Calculated properties

Crystal	Symmetry	Case	Theory	Remark	Volume [Å³/atom]	experiment
LaYO3 (lanthanum yttriate)	P-3m1	(0001) plane strained biaxially by -1.6%	PET-OMAD-S (machine-learned potential)	doubtful: it relaxed to a cell whose proportions differ from the given one's by over 8%	15.5	-
ZrNbN2	Pmmn	-	r2SCAN	-	11.3	-
ordered AlAs0.5Sb0.5	R3m	(0001) plane strained biaxially by -1.6%	PBE	-	26.2	-
L12 AuAg3	Pm-3m	-	rSCAN	-	17.3	-
tetragonal germanium oxide	-	(001) plane strained biaxially by +0.8%	PET-OMat-S+D3(BJ) (machine-learned potential)	-	9.7	unstrained GeO2 (P42/mnm): volume = 9.23 Å³/atom (diffraction)
OsBC	P-6m2	-	PBE	-	9.4	-
2H-aluminium phosphide	-	(11-20) plane strained biaxially by -3.6%	MACE-MPA-0+D3(BJ) (machine-learned potential)	-	19.5	-
L12 FePt3	-	-	PBEsol	not the ground state	14.3	volume = 14.42 Å³/atom (diffraction)
RhCu2Al2	R3m	-	SevenNet-l3i5 (machine-learned potential)	-	13.8	-
B11 TiCu	-	at 3 gigapascals	EAM (force field)	-	14.5	TiCu (P4/nmm) at ambient pressure: volume = 14.22 Å³/atom (diffraction)
tetragonal diruthenium trisilicide	-	-	PBEsol	-	13.6	volume = 13.47 Å³/atom (diffraction)
In2GaAlAs4	Pmm2	(010) plane strained biaxially by +1.2%	PBEsol	-	25.8	-
ZnSiO3	C2/m	-2.4% biaxial strain in the (010) plane	rigid-ion Morse (force field)	doubtful: it relaxed to a cell whose proportions differ from the given one's by over 8%	10.5	unstrained ZnSiO3 (C2/c): volume = 11.05 Å³/atom (diffraction)
Pb2SnSSe2	Immm	under uniaxial strain of +1.5% in the [100] direction	PBEsol	-	27.0	-
FeCo2	R3m	(10-10) plane strained biaxially by -1.5%	SevenNet-l3i5 (machine-learned potential)	-	11.7	-
PtSi2C2Sn	P3m1	-	rev-vdW-DF2	-	13.7	-
B1 gallium(III) nitride	-	-	GFN1-xTB (tight binding)	-	11.0	GaN (P63mc): volume = 11.52 Å³/atom (diffraction)
Mn2AuIn	P4/mmm	-1% biaxial strain in the (110) plane	MACE-MPA-0 (machine-learned potential)	-	16.9	-
LiAgGa2S4	I-42m	(001) plane strained biaxially by +1.2%	PBEsol	-	20.3	-
alpha-molybdenum digermanide	-	-	SevenNet-l3i5 (machine-learned potential)	-	16.1	volume = 15.65 Å³/atom (diffraction)
CaF2 (calcium difluoride)	Fm-3m	-	rev-vdW-DF2	-	13.7	volume = 13.59 Å³/atom (diffraction)
Ba2ZrNbO6	P4/mmm	-	MACE-MPA-0 (machine-learned potential)	-	14.9	-
Li2MnCoP2	P-4m2	(001) plane strained biaxially by -1%	r2SCAN+rVV10	-	13.0	-
PtPb	P6_3/mmc	-	PBE	-	23.1	volume = 21.49 Å³/atom (diffraction)
Zn2In2O5	P6_3/mmc	-	SevenNet-0 (machine-learned potential)	-	13.5	-
4H-zinc(II) sulfide	-	(0001) plane strained biaxially by +3%	PBE	-	21.1	unstrained ZnS (4-layer polytype, P63mc): volume = 19.81 Å³/atom (diffraction)
CsYTi2O6	P4/mmm	-	SevenNet-0 (machine-learned potential)	-	12.5	-
WNbSi4	P4/mmm	-	PBE	-	14.2	-
SrHfRu4Si4	C2/m	(010) plane strained biaxially by +1.6%	PBEsol	-	16.4	-
Ti4NbC2N3	R3m	-	PBEsol	-	9.8	-
SrTi2B2O7	R32	-	MACE-MPA-0+D3(BJ) (machine-learned potential)	-	15.8	-
Si2CGe	P3m1	at 8 GPa	LDA	-	13.1	-